{"compound": "orthorhombic Ni₂Nb", "space_group": "Immm, orthorhombic", "method": "PBEsol", "enthalpy of formation [eV/atom]": -0.26}
{"compound": "MnP-type SnPd", "observed": "volume 18.74 Å³/atom (diffraction)", "method": "r2SCAN", "average volume per atom [Å³/atom]": 19.5}